{"compound": "Rb2CuC2O6", "space_group": "#12", "method": "HSE06 hybrid DFT", "sizes of the largest moments within atomic spheres (Cu) [μB]": 0.72}
{"compound": "Rh2Rb3O4", "space_group": "#63", "method": "HSE06 hybrid DFT", "sizes of the largest moments within atomic spheres (Rh) [μB]": 0.93}
{"compound": "RhCoCsF6", "space_group": "#74", "method": "HSE06 hybrid DFT", "sizes of the largest moments within atomic spheres (Co) [μB]": 2.63}
{"compound": "MnSeO3", "space_group": "#62", "experiment": "ordered moment = 4.64 μB (for Mn, 2.6 K, neutron powder diffraction)", "method": "HSE06 hybrid DFT", "sizes of the largest moments within atomic spheres (Mn) [μB]": 4.28}